Simulation summary

In the lab, unstrained HgS (β, F-43m) shows an electron mass of 0.028 m_e. We ran DFT-LDA on cinnabar (HgS) ((0001) in-plane biaxial strain of -3%) and found that its mean electron effective mass is 0.72 m_e.
We ran LAK on AgBiO₂ (space group R3̄m) and found that its calculated band gap is 0.37 eV.
When Cd5HgS2Se4 (space group P3m1) (+2.4% biaxial strain in the (0001) plane) is calculated with GGA-PBE, the lattice constant a is 4.437 Å, the lattice constant c is 20.80 Å, the density is 5.352 g/cm³, the mean distance to the nearest neighbour is 2.652 Å, the shortest distance from Hg to its first shell of neighbours is 2.662 Å and the longest distance from Hg to its first shell of neighbours is 2.726 Å.
In experiments on CdF2 (C1 (fluorite), Fm-3m), the formation enthalpy is -700.4 kJ/mol (298.15 K). We ran PBE+D3(BJ) on CdF₂ (space group P4₂/mnm) and found that its formation energy is -2.16 eV/atom.
When O₆SnSr₂Zr (space group Fm3̄m) is calculated with AM05 (remark: doubtful: it includes the strain energy of another functional's geometry), the formation energy is -2.88 eV/atom.
We ran GGA-PBE on O₆Pb₂TiZr (space group P4/mmm) (remark: doubtful) and found that its hole mass (harmonic mean over directions) is 0.458 m_e.
We ran MACE-MPA-0 (machine-learned potential) on ordered Sn₀.₆₂₅Ge₀.₃₇₅ (space group P4̄3m) ((001)-plane biaxial strain: +2.4%, cell clamped out of plane) and found that its energy relative to the unstrained cell is 8.522 meV/atom and its mean in-plane stress, positive in tension is 1.737 GPa.
We ran PBE+D3(BJ) on SnMoS4 (space group P-6m2) (-1% biaxial strain in the (0001) plane) and found that its volume is 19.1 Å³/atom.
When As₃BGa₂ (space group P3m1) ((0001)-plane biaxial strain: +2%, cell clamped out of plane) is calculated with MACE-MPA-0 (machine-learned potential), the energy relative to the unstrained cell is 8.527 meV/atom and the mean in-plane stress, positive in tension is 3.206 GPa.
When O₆Pb₂TaTi (space group P4/mmm) (+1.6% [110] uniaxial strain, lateral dimensions fixed) is calculated with GGA-PBE (remark: doubtful), the net magnetic moment is 0.06 μB/atom.
We ran GGA-PBE on Bi₂O₆RuSc (space group P4/mmm) (at 8 gigapascals) and found that its volume is 12.5 Å³/atom.
When La2O2Se (space group P-3m1) (+1% biaxial strain in the (10-10) plane, other dimensions held) is calculated with GGA-PBEsol, the hole mass (harmonic mean over directions) is 0.951 m_e, the energy relative to the unstrained cell is 2.629 meV/atom and the mean in-plane stress, positive in tension is 2.211 GPa.
When Cd5HgSe3Te3 (space group Cm) is calculated with r²SCAN, the calculated band gap is 0.31 eV.
When CSi₂ (space group P3m1) is calculated with GGA-PBEsol, the density of states within about 0.4 eV of the Fermi level is 0.152 states/eV per atom.
When Sn2HfSiO8 (space group C2) (on the lattice of Sn2GeSiO8) is calculated with GGA-PBE, the mean distance to the nearest neighbour is 1.823 Å and the mean distance from the Hf site to its 4 nearest neighbours is 1.956 Å.
Measurements on InAs (F-43m) find a volume of 27.79 Å³/atom (diffraction). We ran PET-OMat-S (machine-learned potential) on InAs (space group P63/mmc) and found that its volume is 24.1 Å³/atom.
When VNbN2 (space group P-6m2) (+3% biaxial strain in the (11-20) plane, other dimensions held) is calculated with GGA-PBE, the mean distance to the nearest neighbour is 2.154 Å, the shortest distance from N to its first shell of neighbours is 2.130 Å and the longest distance from N to its first shell of neighbours is 2.246 Å.
We ran PW91 on AlIn₂O₆Sc (space group P4/mmm) and found that its volume is 11.7 Å³/atom.
When LaLiO₄V (space group P4/nmm) (FM spin arrangement) is calculated with r2SCAN+rVV10 (remark: doubtful: it relaxed to a cell whose proportions differ from the given one's by over 8%), the formation energy is -3.03 eV/atom.
Experimentally, InGaO3 (β-Ga2O3 type, C2/m) has a band gap of 3.3 eV (approximate). We ran HSE06+D3(BJ) on InGaO3 (space group R-3) and found that its calculated band gap is 3.45 eV.
We ran r2SCAN+rVV10 on Cl₂V (space group C2/m) ((001) in-plane biaxial strain of -3%) and found that its largest spin moment on one atom is 2.532 μB.
We ran DFT-LDA on As₈NbTaW₂ (space group Cm) and found that its density of states within about 0.4 eV of the Fermi level is 0.345 states/eV per atom.
When δ-NNb (lattice fixed to that of ZrN) is calculated with vdW-DF-cx, the density of states within about 0.2 eV of the Fermi level is 0.584 states/eV per atom.
When S₂Se₂SnV (space group P3m1) (lattice fixed to that of NbSnS₂Se₂) is calculated with rev-vdW-DF2, the density of states within about 0.2 eV of the Fermi level is 0.437 states/eV per atom, the spin polarisation near the Fermi level is 80.10 % and the largest spin moment on one atom is 1.190 μB.
We ran PET-OMat-S+D3(BJ) (machine-learned potential) on In₃Sb₃SeTe₈ (space group Cm) ((001) in-plane biaxial strain of -0.8%) and found that its volume is 29.9 Å³/atom.
When Ge2SeSO6 (space group Pm) is calculated with revPBE (remark: doubtful: it includes the strain energy of another functional's geometry), the formation energy is -0.81 eV/atom.
When half-Heusler HfPdSn is calculated with GGA-PBE (remark: without LO-TO splitting), the highest zone-center phonon frequency is 182 cm-1.
We ran r²SCAN on Co₃Cs₂O₄ (space group C2/c) and found that its largest spin moment on one atom is 2.550 μB.
When HfMo2Cr (space group P2/m) (+2.25% shear strain between [010] and [100]) is calculated with GGA-PBEsol, the density of states within about 0.2 eV of the Fermi level is 0.845 states/eV per atom, the mean Fermi velocity is 4.423 10⁵ m/s, the energy relative to the unstrained cell is 1.954 meV/atom and the shear stress is 1.848 GPa.
When Al₂O₆ScY (space group Imm2) is calculated with GW (G₀W₀@PBE), the calculated smallest direct gap is 6.174 eV.
When Bi2RuFeO6 (space group R3) is calculated with vdW-DF-cx, the net magnetic moment is 0.37 μB/atom.
We ran revPBE on Se₄TaTl₃ (space group I4̄3m) and found that its mean electron effective mass is 0.94 m_e.